DFT results

## Na2LiCa6N3Te3 (No. 12)
DFT-PBEsol results
remark: doubtful: it relaxed to a cell whose proportions differ from the given one's by over 8%
excess enthalpy over a mechanical mixture of P4/mmm LiCa2NTe and P4/mmm NaCa2NTe: 1.570 meV atom⁻¹

## copper gallium phosphide (Cu4GaP10) (No. 160)
v2-sregTM results
DOS within ~0.4 eV of EF: 0.344 states/eV per atom

## intermetallic HfZn3Ga3 (No. 166), Pb_Ga, site fraction 1/12
rev-vdW-DF2 results
DOS within ~0.4 eV of EF: 0.265 states/eV per atom

## CdGeTeO6 (No. 149), N_O, site fraction 1/18
HSE03 results
calculated width of the largest electronic gap close to EF: 2.502 eV
calculated electronic gap between occupied and empty levels: 2.502 eV
net μ_spin per cell: 1 Bohr magnetons
largest single-site spin moment (m_max): 0.743 Bohr magnetons

## intermetallic W3Mo5 (No. 99), Pb_Mo (site 2 of 4), site fraction 1/20
DFT (r2SCAN) results
DOS within ~0.4 eV of EF: 0.501 states/eV per atom

## La2Cd2PSbO2 (P4mm), Sn substituting for Sb, 1 in 4
r²SCANh results
calculated electronic gap between occupied and empty levels: 0.000 eV
largest single-site spin moment (m_max): 0.246 Bohr magnetons

## TiWCoRu5Al4 (Pmm2)
BEEF-vdW results
DOS within ~0.4 eV of EF: 0.394 states/eV per atom
spin polarization ratio near the Fermi energy: -2.93 %
largest single-site spin moment (m_max): 0.214 Bohr magnetons

## intermetallic AuAgCuIn (No. 156)
DFT (r2SCAN) results
DOS within ~0.2 eV of EF: 0.292 states/eV per atom

## cesium sodium copper sulfide (CsNa2CuS2) (No. 139)
DFT-PBEsol results
E_f: -0.90 eV/atom

## Ga3AlBAs5(010) surface (No. 8), film 7.7 angstroms in thickness
mBEEF results
VBM depth below vacuum: 5.47 eV

## thorium palladium germanide (ThPd2Ge2), slab cut parallel to the (100) plane, ≈8-Å-thick layer
DFT-PBEsol results
lattice parameter a: 4.274 Å
lattice parameter b: 10.12 Å
mean nearest-neighbour distance: 2.598 Å
thickness excluding van der Waals radii: 6.899 Å

## RhCo3Pt (R3m)
DFT-PBEsol results
lowest Γ-point phonon frequency excluding acoustic modes (imaginary reported as negative): 69.52 cm-1

## Ti8Co5Ir3 (I4/mmm)
DFT-PBEsol results
remark: doubtful: the cell and its end members may not have kept one structure
excess enthalpy over a mechanical mixture of P4/mmm TiIr and P4/mmm TiCo: -2.152 meV atom⁻¹

## intermetallic YNb3Fe8 (No. 156), neutral N_i, periodic cell with 36 atoms
hybrid DFT (HSE06) results
net μ_spin per cell: 52.48 Bohr magnetons
largest single-site spin moment (m_max): 2.979 Bohr magnetons

## intermetallic Sr2MgZnBi4(100) surface (No. 119), film 4.5 angstroms in thickness
HISS results
electron affinity: 3.45 eV

## PtAgCu2 (P4/mmm)
DFT-PBEsol results
elastic constant C13: 160.4 GPa
elastic constant C33: 184.1 GPa
elastic constant C44: 93.53 GPa
ν_VRH: 0.355
polycrystalline longitudinal sound velocity: 4.351 km s⁻¹
transverse wave speed cT in a polycrystalline solid: 2.063 km s⁻¹

## In7GaP3As5 (No. 1), neutral Ga_As (site 4 of 5), 32-atom cell, μi = μi(pure element)
DFT (r2SCAN) results
energy of formation: 2.15 eV

## hafnium molybdenum silicide (Hf2Mo3Si4) (No. 14), (010) surface plane, film 10.0 angstroms in thickness
vdW-DF3-opt2 results
work function: 4.11 eV

## ScSH(11-20) surface (No. 187), film 6.9 angstroms in thickness
r²SCAN+D3(BJ)-ATM results
calculated smallest direct gap: 1.864 eV

## yttrium scandium oxide (Y3ScO6) (No. 148)
DFT-PBEsol results
cell volume per atom: 13.9 Å^3/atom

## molybdenite (MoS2) (No. 194)
DD-RSH-CAM results
calculated width of the largest electronic gap close to EF: 1.519 eV
calculated electronic gap between occupied and empty levels: 1.519 eV

## Mg2SbPO6 (No. 63)
hybrid DFT (HSE06) results
E_f: -2.44 eV/atom

## intermetallic Co2Pt2Cu(010) surface (No. 44), film 3.6 angstroms in thickness
GAM results
remark: doubtful: it includes the strain energy of another functional's geometry
surface energy: 1.78 J/m2

## intermetallic Ta3NbRu2 (No. 38)
r²SCAN+D3(BJ)-ATM+SOC results
excess enthalpy over a mechanical mixture of I4/mmm Ta2Ru and I4/mmm Nb2Ru: -0.357 meV atom⁻¹

## TaMo3S7Te (No. 156), neutral Ta_Mo (site 3 of 3), periodic cell with 36 atoms
hybrid DFT (HSE06) results
DOS within ~0.4 eV of EF: 0.251 states/eV per atom

## Li4RuH6 (R-3c), neutral Ru-on-Li antisite (8-fold site), 44-atom cell
hybrid DFT (HSE06) results
remark: doubtful
calculated width of the largest electronic gap close to EF: 1.276 eV

## Al (No. 139), Au_Al, site fraction 1/36
rev-vdW-DF2 results
DOS within ~0.4 eV of EF: 0.380 states/eV per atom

## LiTiSi2O6 clinopyroxene(001) surface (No. 15), film 9.9 angstroms in thickness
DFT-PBEsol results
calculated smallest direct gap: 0.965 eV

## rubidium lithium zinc oxide (RbLiZnO2) (No. 119)
SevenNet-l3i5 (machine-learned potential) results
E_f: -1.50 eV/atom

## galena (PbS)
hybrid DFT (HSE06) results
calculated width of the largest electronic gap close to EF: 0.905 eV
calculated electronic gap between occupied and empty levels: 0.905 eV
experimental value: band gap = 0.41 eV (powder, diffuse reflectance)

## Fe2AlGe (Pm-3m)
DFT (r2SCAN) results
lattice parameter a: 5.673 Å

## intermetallic Mn3Co4Ga(100) surface (No. 139), film 6.0 angstroms in thickness
r²SCAN+rVV10 results
DOS within ~0.2 eV of EF: 0.585 states/eV per atom
spin polarization ratio near the Fermi energy: -16.14 %
largest single-site spin moment (m_max): 3.615 Bohr magnetons